Simulation summary

Calculations on HgBe4Se4Te in Imm2 with PBEsol yield a harmonic mean of the directional hole effective masses of 0.351 m₀, an arithmetic mean of the Voigt and Reuss shear moduli of 37.83 GPa, a VRH Young's modulus of 95.85 GPa, a Poisson's ratio (Voigt–Reuss–Hill average) of 0.267 and a longitudinal acoustic velocity (polycrystalline average) of 4.584 km s⁻¹.
With HSE12s, we obtain for MnWF6 in R-3 (remark: doubtful) a theoretical band gap E_g of 2.39 eV.
Calculations on Hg3STe2 in P3m1 with PET-OMat-S (machine-learned potential) (remark: without LO-TO splitting) yield an ω_max(Γ) of 221 1/cm.
Calculations on LaIrGa3 in Fmm2 with HISS yield a theoretical band gap E_g of 0.00 eV.
With PBEsol, we obtain for RbLi2BN2 in I4/mmm a bulk modulus B_0 of 57 GPa.
Calculations on La2PtCu in Amm2 with MACE-MPA-0 (machine-learned potential) (remark: without LO-TO splitting) yield an ω_max(Γ) of 116 1/cm.
With PBEsol, we obtain for MgZn2S3 in P3m1 ((0001) in-plane biaxial strain of -0.5%) a lowest ω_opt(Γ) (< 0 if imaginary) of 59.27 1/cm.
Calculations on MgCdSeTe in R3m with r²SCANh yield a theoretical band gap E_g of 2.00 eV.
With optB88-vdW, we obtain for In3GaTeSe2S in Pm a harmonic mean of the directional hole effective masses of 0.800 m₀ and a ΔE_mix vs. Pm In3GaTeS3 and Pm In3GaTeSe3 of -0.897 meV per atom.
Calculations on LaAuSi in P63/mmc with r2SCAN yield a ΔE_f of -0.94 eV/atom.
Calculations on Ba2TlIO6 in R-3 with PBEsol (remark: doubtful: two programs disagree under PBEsol) yield a harmonic mean of the directional hole effective masses of 1.192 m₀.
With r2SCAN, we obtain for WRh4 in I4/mmm a lowest ω_opt(Γ) (< 0 if imaginary) of 93.63 1/cm.
With r2SCAN, we obtain for MgZn4Te5 in R-3m a ΔE_f of -0.36 eV/atom.
Calculations on LiMn3S4F2 in P-3m1 with r²SCAN+rVV10 yield a theoretical band gap E_g of 0.00 eV.
With SevenNet-0 (machine-learned potential), we obtain for Ti3Mo3Ge2Si in P-62m an average volume per atom of 15.6 A^3/atom.
Calculations on In5N2PAs2 in Imm2 with MACE-MPA-0 (machine-learned potential) yield an average volume per atom of 22.7 A^3/atom.
Calculations on ZrTiN2 in C2/m with SevenNet-0 (machine-learned potential) yield a max. Γ phonon freq. (computed cell) of 542.2 1/cm.
Calculations on beta-HgS in F-43m (-0.5% uniaxial deformation along [001]) with PET-MAD-S 1.6+D3(BJ) (machine-learned potential) yield an average volume per atom of 25.7 A^3/atom. Measurements on unstrained HgS (F-43m) find a volume of 25.05 Å³/atom (diffraction).
Calculations on Rb4H2O2BrCl in Pm with r2SCAN yield a m_e* of 0.42 m₀.
With HISS, we obtain for Ti3C2N in I4/mmm (same cell size and shape as Zr3C2N) a theoretical band gap E_g of 0.00 eV.
With PBEsol, we obtain for Ba2Al3GaSe8 in Pm a mean electronic dielectric constant ε_∞ of 5.680 and a polarization-averaged long-wavelength refractive index of 2.383.
With HISS, we obtain for NaAgF2 in P21/m (remark: doubtful) a theoretical band gap E_g of 3.61 eV.
Calculations on Sc2PdSi2 in P4/mbm with SCAN yield an average volume per atom of 16.7 A^3/atom.
With LDA (VWN), we obtain for L12 TiCo3 (under biaxial strain of +1.5% in the (001) plane, other dimensions fixed) a total magnetic moment per atom of 0.63 Bohr magnetons per atom.
With PET-OMat-S (machine-learned potential), we obtain for Ag2SnSTe2 in Cmc21 a lowest ω_opt(Γ) (< 0 if imaginary) of 22.66 1/cm, an average lattice thermal conductivity at room temperature of 0.664 W/m·K and an isotopically pure lattice thermal conductivity κ_pure at room temperature, averaged over x, y and z of 0.666 W/m·K.
With HSE06+D3(BJ), we obtain for VWSe3Te in P3m1 a ΔE_f of -0.62 eV/atom.
Calculations on Ti6AlSn in P4/mmm with HSE06 (remark: doubtful: it includes the strain energy of another functional's geometry) yield a ΔE_f of -0.26 eV/atom.
Calculations on Pd5Zn2Cu in I4/mmm with PBEsol yield a theoretical band gap E_g of 0.00 eV.
With DD-PBE0, we obtain for ZrCuSiAs-type LaZnAsO in P4/nmm a theoretical band gap E_g of 1.19 eV. In experiments on it, the optical gap is 1.5 eV (direct allowed; weak absorption tail below 3 eV, assigned with bulk data and calculations, optical absorption).
With r²SCAN+D3(BJ), we obtain for Sn4S5 in I4/m a ΔE_f of -0.48 eV/atom.
With HSEsol, we obtain for In2Al3As2Sb3 in R3m a theoretical band gap E_g of 0.32 eV.
With HSE06, we obtain for CuSiSbS in R3m a theoretical band gap E_g of 0.98 eV.